Simulation summary

With r2SCAN+rVV10, we obtain for the neutral V_Zn defect in La2MnZnN in P4/mmm, tetragonal (vs. pure elements, 30 atoms/cell) (remark: doubtful: it includes the strain energy of another functional's geometry) a defect formation energy of 1.2 eV.
Calculations on Nb4WGe3 (1 0 0) in I4/mcm, tetragonal (t_film = 10.0 Å) with hybrid DFT (HSE06) yield a density of states within about 0.2 eV of the Fermi level of 0.487 states/eV per atom.
Calculations on SrLaAgS2Te in Cmcm with DFT (r2SCAN) yield a computed widest gap near the Fermi level of 1.473 eV and a computed gap between filled and empty levels of 1.473 eV.
With DFT (r2SCAN), we obtain for KLaSSe (11-20) in R3m, rhombohedral (t_film = 4.3 Å) an electron affinity of 1.7 eV.
Calculations on half-Heusler YbPtSb (1 1 0) (t_film = 6.9 Å) with DFT (r2SCAN) (remark: doubtful) yield a density of states within about 0.2 eV of the Fermi level of 4.638 states/eV per atom.
With hybrid DFT (HSE06), we obtain for a (111)-cut slab of TaRh3 (~11 Å thick, outermost Rh replaced by Co) a computed band gap of 0.0 eV.
Calculations on the Re_Hf defect in B1 HfN (1 of 16 replaced) with MS-PBEl (remark: doubtful: it includes the strain energy of another functional's geometry) yield a substitution energy of 5.1 eV.
With DFT-PBEsol, we obtain for the Sr_Ba defect in Ba3Ru4Ga4 in I-43m, cubic (doped with 16.7% strontium) a computed gap between filled and empty levels of 0.000 eV.
Calculations on the Sb_Se defect in LiH2SeI in Pmma, orthorhombic (1 of 8 replaced) with DFT-PBEsol yield a lattice constant a of 7.259 Å, a lattice constant b of 4.239 Å, a lattice constant c of 6.636 Å, a mean distance from the doped site to its 2 nearest neighbours of 1.720 Å and a change in volume per atom of 1.197 %.
With MACE-MPA-0 (machine-learned potential), we obtain for Nb4Ni in Fmmm, orthorhombic a shear modulus (Hill average) of 41.29 GPa, a Young's modulus (Hill average) of 115.3 GPa, a Poisson's ratio (Hill average) of 0.396, a longitudinal speed of sound in a polycrystal of 5.298 km/s, a transverse speed of sound in a polycrystal of 2.196 km/s and an elastic Debye temperature of 289.4 K.
In the lab, GaS (3-layer polytype, R-3m) shows a band gap of 2.55 eV (film, room-temperature photoluminescence). Calculations on the Hf_Ga defect in GaS in R-3m, rhombohedral (1 of 14 replaced) with r2SCAN+D3(BJ)-ATM yield a computed widest gap near the Fermi level of 1.183 eV and a computed gap between filled and empty levels of 0.000 eV.
With PET-OMat-S (machine-learned potential), we obtain for the neutral V_Hf defect (6-fold site) in Hf3Si2 in P4/mbm, tetragonal (30-atom supercell, Hf-rich conditions) a defect formation energy of 3.9 eV.
Calculations on CuBiSF2 in Cmcm with DFT (r2SCAN) yield a volume of 18 Å³/atom.
Calculations on a neutral Ga-on-Tl antisite in Li2TlGaSe4 in I-4 (64-atom cell) with PBEsol+D3 yield a computed widest gap near the Fermi level of 1.358 eV and a computed gap between filled and empty levels of 1.358 eV.
Calculations on the (100) surface of BaFeSi3 in I4mm (12.7 Å film) with HISS yield a density of states within about 0.2 eV of the Fermi level of 0.206 states/eV per atom, a spin polarisation near the Fermi level of -3.83 % and a largest spin moment on one atom of 2.788 μB.
With r2SCAN+D3(BJ)-ATM, we obtain for the neutral V_Au defect in AuAlS2 in P42/m, tetragonal (32 atoms/cell) a net spin moment of the cell of 1 μB and a largest spin moment on one atom of 0.294 μB.
Calculations on RuSbP in Pmn21, orthorhombic with DFT (LDA) (remark: doubtful: it includes the strain energy of another functional's geometry) yield an energy of formation of -0.4 eV/atom.
Calculations on a neutral Te vacancy (next to 2 Cd and 2 Mg) in Mg2Cd2HgTe5 in C2 (30-atom cell) with DFT (r2SCAN) yield a mean outward shift of the defect site's first shell of neighbours of -0.162 Å and a largest shift of a host atom of 0.904 Å.
With SCAN+rVV10, we obtain for SrVO3 in R-3m (remark: doubtful: the cells may be in different spin or electronic states, so their differences needn't come from the stated change) a density of states within about 0.4 eV of the Fermi level of 0.346 states/eV per atom.
Calculations on Sc4GaN5 (0 1 0) in Immm, orthorhombic (t_film = 6.7 Å) with hybrid DFT (HSE06) yield a computed smallest direct gap of 1.754 eV.
With hybrid DFT (HSE06), we obtain for the neutral V_Cu defect in Pt3CuAl2 in P4/mmm, tetragonal (vs. pure elements, 24 atoms/cell) (remark: doubtful: it includes the strain energy of another functional's geometry) a defect formation energy of 1.1 eV.
Calculations on BaPbVO4 in Cmcm with DFT-PBEsol yield a net moment of 0.1 μB/atom.
With hybrid DFT (HSE06), we obtain for CsNiBr3 (11-20) in P63/mmc, hexagonal (t_film = 7.4 Å) a net moment of 0.4 μB/atom.
Calculations on a 2D sheet of MnTeMoO6 in P21212, orthorhombic (2 ML) with r2SCAN+rVV10 (remark: not the ground state) yield a largest spin moment on one atom of 4.338 μB.
With DFT-PBEsol, we obtain for SrAu3Sn2 in P-1, triclinic a density of states within about 0.4 eV of the Fermi level of 0.343 states/eV per atom.
Calculations on the Pb_Al defect (next to 6 Al and 6 Co) in Co2Al5 in P63/mmc, hexagonal (1 of 20 replaced) with DFT-PBEsol yield a substitution energy of 3.3 eV.
With PBEsol+DMFT, we obtain for ScCoCuIn in F-43m, cubic a largest lasting moment of a d shell in the paramagnet of 0.685 μB and a largest instantaneous moment of a d shell of 1.494 μB.
With DFT (r2SCAN), we obtain for Y2Ga2Se in R-3m, rhombohedral a density of states within about 0.2 eV of the Fermi level of 0.216 states/eV per atom.
Calculations on FeIr4Rh3 (0 1 0) in C2/m, monoclinic (t_film = 4.0 Å) with DFT-PBEsol yield a surface energy of 3.0 J/m2.
When SnI2 (C2/m) is measured, the ionisation energy is 5.64 eV (film, UPS). With MGGAC, we obtain for a 2D sheet of SnI2 in C2/m, monoclinic (layer count 1) an ionization energy of 6.2 eV.
With DFT-PBEsol, we obtain for CaZrV2O8 (1 0 0) in I-4m2, tetragonal (t_film = 3.5 Å) an ionization energy of 7.1 eV.
In experiments on Ga2S3 (Cc), the formation enthalpy is -516 kJ/mol (298 K, thermochemical tables). Calculations on Ga2S3 in Cmc21, orthorhombic with r2SCAN+D3(BJ) yield an energy of formation of -0.8 eV/atom.